Calculated properties

Calculations on Ru3Sn7 (space group Im-3m) with rVV10 yield a volume of 21.9 Å3/atom. Experiment gives it a volume of 20.46 Å³/atom (293 K, diffraction).